DFT results

| Crystal | Theory | Result | measured |
|---|---|---|---|
| Si: the Si(001) surface with 1 As, 2 B and 2 H added, structure 65bef8 | PBEsol | relative energy (starting structure = 0) -0.84 eV | - |
| 2H delafossite copper indium oxide | DFT-r2SCAN | V/N 14 A^3/atom | CuInO2 (R-3m): volume = 13.60 Å³/atom (diffraction) |